DFT results

We ran WC on GdGaO3 in R3c and found that its largest spin moment on one atom is 6.910 μB.
We ran PBE+D3(BJ) on ordered InSe0.5S0.5 in No. 187 ((0001) plane strained biaxially by +1%) and found that its lattice constant a is 3.985 Å, its lattice constant c is 16.30 Å, its density is 5.048 g/cm³, its mean distance to the nearest neighbour is 2.601 Å, its shortest distance from In to its first shell of neighbours is 2.557 Å and its longest distance from In to its first shell of neighbours is 2.794 Å.
When TiVGe2Si2 in F222 (-1.6% uniaxial strain along [100]) is calculated with PBE, the volume is 14 Å³ per atom.
We ran LDA on Y4Sb2S3 in No. 215 (remark: doubtful: it includes the strain energy of another functional's geometry) and found that its formation energy is -1.1 eV per atom.
We ran PBEsol on Pb6SeTe5 in P-3m1 (-1% uniaxial strain along [11-20]) (remark: doubtful) and found that its hole mass (harmonic mean over directions) is 0.104 m_e.
When ordered Hf0.8Ti0.2O2 in No. 12 is calculated with PBEsol, the mean distance from the Ti site to its 8 nearest neighbours is 2.111 Å.
We ran HSE06@PBE on Li2HCl in No. 127 and found that its calculated smallest direct gap is 4.079 eV.
When thiogallate-type cadmium thioaluminate (under an applied pressure of 4 GPa) is calculated with TASK (remark: doubtful), the hole mass (harmonic mean over directions) is 0.625 m_e.
When Zr3Ti3In2C2 in No. 115 ((001) plane strained biaxially by +2.25%) is calculated with r²SCAN, the calculated band gap is 0.0 eV.
When titanium nitride ((001) plane strained biaxially by -0.75%) is calculated with r²SCAN, the volume is 9 Å³ per atom. Measurements on unstrained TiN (Fm-3m) find a volume of 9.49 Å³/atom (diffraction).
We ran r²SCAN on WMoGe2Si2 in No. 38 (remark: doubtful: it includes the strain energy of another functional's geometry) and found that its formation energy is -0.2 eV per atom.
When RuNiAl2 in P4/mmm (+1% biaxial strain in the (110) plane) is calculated with PBEsol, the volume is 13 Å³ per atom.
We ran PBE on cadmium sulfide in No. 186 and found that its hole mass (harmonic mean over directions) is 0.314 m_e. Measurements on CdS (phase not stated) find a hole mass of 0.8 m_e (weighted average).
When a sheet of HfSnS2Se2 is calculated with HSE06, the electron affinity is 6.1 eV.
We ran revTPSS on Mo3Sb2 in No. 166 (under an applied pressure of 9 GPa) and found that its volume is 18 Å³ per atom.
When famatinite Cu3SbS4 in No. 121 (+1.5% biaxial strain in (001), no Poisson relaxation) is calculated with r²SCAN, the mean distance to the nearest neighbour is 2.331 Å, the shortest distance from S to its first shell of neighbours is 2.311 Å and the longest distance from S to its first shell of neighbours is 2.458 Å.
When β-BiI in C2/m (+2.25% uniaxial strain along [100]) is calculated with PBE+D3(BJ), the lattice constant a is 14.89 Å, the lattice constant b is 4.345 Å, the lattice constant c is 10.47 Å, the density is 7.019 g/cm³, the mean distance to the nearest neighbour is 3.090 Å and the shortest distance from I to its first shell of neighbours is 3.115 Å. In experiments on BiI (C2/m), a = 14.386, b = 4.43, c = 10.493 Å (on the paper's own axes).
We ran r²SCAN on potassium tetrafluorocuprate(II) in No. 12 (same cell size and shape as K2AgF4) and found that its largest spin moment on one atom is 0.752 μB.
When ordered InTe0.5S0.5 in No. 166 (under an applied pressure of 0.5 GPa) is calculated with PBE, the calculated band gap is 0.0 eV.
When Li4CaMgSi2 in No. 160 is calculated with PBEsol+D3, the calculated band gap is 0.0 eV.
We ran GFN1-xTB (tight binding) on SnTi3S8 in No. 81 (remark: doubtful: it relaxed to a cell whose proportions differ from the given one's by over 8%) and found that its calculated band gap is 1.0 eV.
We ran PBEsol on InGa2P2As in No. 156 and found that its lattice constant a is 4.000 Å, its lattice constant c is 9.825 Å, its density is 4.771 g/cm³ and its mean distance to the nearest neighbour is 2.393 Å.
When CuCrWS4 in P2/m is calculated with PBE, the net magnetic moment is 0.2 μB per atom.
We ran SevenNet-0 (machine-learned potential) on Cs2CuAsI6 in No. 225 (remark: without LO-TO splitting) and found that its highest zone-center phonon frequency is 119 cm⁻¹.